Calculations on SiPbN2F2 (Cmmm) with PBE+D3(BJ) yield a density of 6.847 g/cm³, a mean distance to the nearest neighbour of 1.907 Å and a lattice constant c of 3.008 Å.

With GGA-PBE, we obtain for Fe3GeC2 (P63/mmc, no. 194) a formation energy of 0.2 eV/atom.

With MACE-MPA-0 (machine-learned potential), we obtain for SnSiO4 (P21, no. 4) (-0.75% strain applied along the [001] axis) a volume of 19 Å³/atom.

With GGA-PBEsol, we obtain for a 2D sheet of SnGeSb4Te8 (biaxial strain ε_∥ = +4%) a mean distance to the nearest neighbour of 3.008 Å, a height between the outermost atoms of 10.46 Å, a shortest distance from Ge to its first shell of neighbours of 3.010 Å and a longest distance from Ge to its first shell of neighbours of 3.019 Å.

With GGA-PBE, we obtain for Zn2ScAl3O8 (Cm) a formation energy of -2.6 eV/atom.

With SevenNet-0 (machine-learned potential), we obtain for lanthanum lutetium oxide (LaLuO3) (I4/mcm, no. 140) a volume of 15 Å³/atom.

Calculations on Ag2Pb2Ni3O6 (P-31m) with PBE+U yield a lattice constant a of 6.163 Å and a lattice constant c of 6.125 Å.

With PBE+U, we obtain for CsGd2Ag3Te5 (Cmcm, no. 63) a net magnetic moment of 0.0 μB/atom.

Calculations on GaAlN2 (Pmc21, no. 26) with GW (G0W0 from PBE) yield a calculated band gap of 4.1 eV.

With GGA-PBEsol, we obtain for Ti3Co5 (Im-3m, no. 229) a net magnetic moment of 0.3 μB/atom.

With GGA-PBEsol, we obtain for GeSi2N4 (P21/m, no. 11) ((001) in-plane biaxial strain of -1.5%) a mean in-plane stress, positive in tension of -6.530 GPa.

Calculations on KNaVF6 (F-43m, no. 216) ((001) in-plane biaxial strain of +2%) with GGA-PBE yield a density of states within about 0.2 eV of the Fermi level of 0.791 states/eV per atom, a spin polarisation near the Fermi level of 100 % and a largest spin moment on one atom of 0.957 μB.

With rev-vdW-DF2, we obtain for TiCl3 (P-31m) a density of 2.867 g/cm³, a mean distance to the nearest neighbour of 2.413 Å, a lattice constant a of 5.949 Å, a lattice constant c of 5.829 Å and a mean distance from the Ti site to its 6 nearest neighbours of 2.413 Å. Measurements on TiCl3 (hexagonal) find a density of 2.64 g/cm³ (298 K).

Calculations on MnNbO2S2 (Pm, no. 6) (at 8 gigapascals) with GGA-PBE yield a net magnetic moment of 0.5 μB/atom.

With r²SCAN, we obtain for PbTi2SnO6 (P4/mmm, no. 123) a hole mass (harmonic mean over directions) of 0.411 m_e.

With PET-OMAD-S+D3(BJ) (machine-learned potential), we obtain for Ga5P2As2Sb (Cm, no. 8) a shear modulus (Hill average) of 37.71 GPa and a Young's modulus (Hill average) of 96.18 GPa.

Calculations on beta-K2SO4-type barium orthosilicate (at 1.5 gigapascals) with r²SCAN+D3(BJ) (remark: doubtful) yield a hole mass (harmonic mean over directions) of 2.849 m_e.

With rSCAN, we obtain for cubic hafnia a calculated band gap of 4.3 eV. Experimentally, HfO2 (amorphous) has a band gap of 5.7 eV (electron energy loss spectroscopy).

With GGA-PBE, we obtain for Cu2InGaSe4 (I-4) (+1.5% biaxial strain in the (110) plane, other dimensions held) an energy relative to the unstrained cell of 4.045 meV/atom and a mean in-plane stress, positive in tension of 1.868 GPa.

Calculations on zinc-blende gallium nitride (F-43m, no. 216) with LDA yield a calculated band gap of 1.8 eV. When it is measured, the band gap is 3.3 eV (zincblende, 0 K, direct).

With GGA-PBEsol, we obtain for a 2D sheet of In2GaSe3 (+1% uniaxial strain along the shortest lattice vector, other dimensions fixed) an electron affinity of 4.3 eV.

With GGA-PBEsol, we obtain for SrAlSi (P-6m2) a density of 3.268 g/cm³, a mean distance to the nearest neighbour of 2.759 Å, a lattice constant a of 4.242 Å, a lattice constant c of 4.652 Å and a mean distance from the Si site to its 3 nearest neighbours of 2.449 Å.

Calculations on Sr2ZrMnO6 (P4/mmm, no. 123) with CHGNet 0.3.0 (machine-learned potential) yield a bulk modulus of 134 GPa.

Calculations on a sheet of NiCl2 with GGA-PBEsol (remark: without LO-TO splitting) yield a highest zone-center phonon frequency of 268 cm-1.

Calculations on Ga2AlP3 (P3m1, no. 156) with HSEsol yield a calculated band gap of 2.2 eV.

With rVV10, we obtain for iron phosphorus trisulfide (FePS3) (C2/m, no. 12) (remark: not the ground state) a density of 3.105 g/cm³, a mean distance to the nearest neighbour of 2.134 Å, a lattice constant a of 5.929 Å, a lattice constant b of 10.44 Å, a lattice constant c of 6.623 Å and a β of the conventional cell of 107.2 °. In the lab, it shows a density of 3.1 g/cm³ (X-ray density, X-ray diffraction) and a = 5.958, b = 10.31, c = 6.73 Å (powder X-ray diffraction, on the paper's own axes).

Calculations on HZO (HfZrO4) (Pc, no. 7) ((100) in-plane biaxial strain of +0.5%) with GGA-PBE yield a hole mass (harmonic mean over directions) of 1.957 m_e, an energy relative to the unstrained cell of 0.544 meV/atom and a mean in-plane stress, positive in tension of 1.760 GPa.

Calculations on a sheet of HfSSe (+2.25% biaxial strain in its plane) with GGA-PBE (remark: without LO-TO splitting) yield a highest zone-center phonon frequency of 288 cm-1.

Calculations on Ru3Ni3P4 (Pmm2, no. 25) with GGA-PBE yield a net magnetic moment of 0.0 μB/atom.

Calculations on cubic BTO (-0.8% strain applied along the [110] axis) with GGA-PBE yield a volume of 13 Å³/atom. As measured, unstrained BaTiO3 (Pm-3m) has a volume of 12.86 Å³/atom (diffraction).

Calculations on BaAl2HfO6 (P4/mmm) with r²SCAN yield a mean electron effective mass of 0.60 m_e.

Calculations on MgGe2O5 (Cmcm, no. 63) with LAK (remark: doubtful: it includes the strain energy of another functional's geometry) yield a formation energy of -2.1 eV/atom.